Formula & Space group & System & Method & Remark & Maximum zone-center phonon frequency (no LO-TO splitting) [cm-1] & measured \\
\hline
MgPb3SnS5 & R3m & - & r2SCAN & without LO-TO splitting & 283 & - \\
SrNa2SiTe4 & I222 & on the lattice of SrAg2SiTe4 & PET-OMat-S (machine-learned potential) & without LO-TO splitting & 361 & - \\
Au2WS4 & I-42m & - & LDA & without LO-TO splitting & 436 & - \\
L12 Ni3Sn & Pm-3m & - & LDA & without LO-TO splitting & 271 & - \\
Cs2Pb2I2Cl3Br & Amm2 & +3.6% shear strain between [100] and [001] & r2SCAN & without LO-TO splitting & 217 & - \\
ilmenite-type MgGeO3 & - & -3% biaxial strain in the (10-10) plane & r2SCAN & without LO-TO splitting & 763 & unstrained MgGeO3 (R-3): highest zone-centre phonon = 719 cm⁻¹ (powder, 293 K, Raman spectroscopy) \\
Fr2CdTe2 & Ibam & - & r2SCAN & without LO-TO splitting & 150 & - \\
Si4GeSn3 & R3m & +2% biaxial strain in the (0001) plane & PBEsol & without LO-TO splitting & 443 & - \\
ZnY2O4 & Fd-3m & - & r2SCAN & without LO-TO splitting & 558 & - \\
O1-NiO2 & P-3m1 & - & vdW-DF3-opt1 & doubtful: it relaxed to a cell whose proportions differ from the given one's by over 8%; without LO-TO splitting & 651 & - \\
CaPdAg4 & F-43m & +1% biaxial strain in the (111) plane, other dimensions held & r2SCAN & without LO-TO splitting & 245 & - \\
Cd6SSe4Te & P3m1 & - & Stillinger-Weber (force field) & without LO-TO splitting & 353 & - \\
Ag4CaAs2 & R-3m & - & r2SCAN & without LO-TO splitting & 177 & - \\
Na2CdSiSe4 & I-42m & - & PBEsol & without LO-TO splitting & 396 & - \\
CdZn3Hg2S5Se & Cm & +3.6% biaxial strain in the (001) plane, other dimensions held & PBEsol & without LO-TO splitting & 288 & - \\
Zr2NbTe2 & I4/mmm & - & rVV10 & without LO-TO splitting & 217 & - \\
PtIrSi & F-43m & - & PBEsol & without LO-TO splitting & 370 & - \\
BaCu2Sn2 & C2/m & - & HSE06 & without LO-TO splitting & 204 & - \\
D022 NbPd3 & I4/mmm & - & HSE06 & without LO-TO splitting & 213 & - \\
SnPb5Te6 & P-31m & - & PBEsol & without LO-TO splitting & 108 & - \\
InYO2 & P6_3/mmc & - & SevenNet-0 (machine-learned potential) & doubtful: it relaxed to a cell whose proportions differ from the given one's by over 8%; without LO-TO splitting & 595 & - \\
Au3TaSe2Te2 & Cmm2 & - & r2SCAN & without LO-TO splitting & 246 & - \\
Sr2N2Cl & C2/c & - & HISS & without LO-TO splitting & 1366 & - \\
CrTiWN3 & P3m1 & - & HSE06 & without LO-TO splitting & 674 & - \\
Hf2NiSn3 & R-3m & on the lattice of Hf2NiAl3 & HSE06 & without LO-TO splitting & 394 & - \\
Mg5ZnO6 & P-3m1 & - & r2SCAN & without LO-TO splitting & 697 & - \\
Pb3CdSSe3 & Imm2 & +1% biaxial strain in the (001) plane, other dimensions held & rVV10 & without LO-TO splitting & 203 & - \\
AgZnAlS3 & Cm & on the lattice of AgZnGaS3 & PET-OMAD-S (machine-learned potential) & without LO-TO splitting & 464 & - \\
SnGeSiO6 & P312 & - & MACE-MPA-0+D3(BJ) (machine-learned potential) & without LO-TO splitting & 771 & - \\
InAl3N2P2 & P3m1 & - & LDA & without LO-TO splitting & 696 & - \\
Pb4HgSTe4 & R3m & - & PET-OMAD-S (machine-learned potential) & without LO-TO splitting & 180 & - \\
PtAgCu & I4mm & - & EAM (force field) & doubtful: it relaxed to a cell whose proportions differ from the given one's by over 8%; without LO-TO splitting & 206 & - \\